Computed values

Q: What does G0W0@r²SCAN give for cubic BaZrO3 (space group Pm-3m) (start: r²SCAN)?
A: The minimum direct gap from r²SCAN-based G₀W₀ is 5.49 eV and the offset of the smallest direct gap above the band gap in G0W0 starting from r2SCAN is 0.31 eV.
In the lab, BaZrO3 (Pm-3m) shows a smallest direct gap of 4.86 eV (cubic perovskite, UV-visible transmittance).

Task: estimate the HSEsol result for Ca7BeTi8Te8O48 (space group P312).
Answer: total magnetic moment per atom 0.00 μB per atom

Task: estimate the r²SCAN+rVV10 result for half-Heusler TaRhSn.
Answer: formation energy per atom -0.53 eV atom⁻¹

Task: estimate the r²SCAN+rVV10 result for Na2Mg(SO3)2·2H2O (space group P-1).
Answer: formation energy per atom -1.66 eV atom⁻¹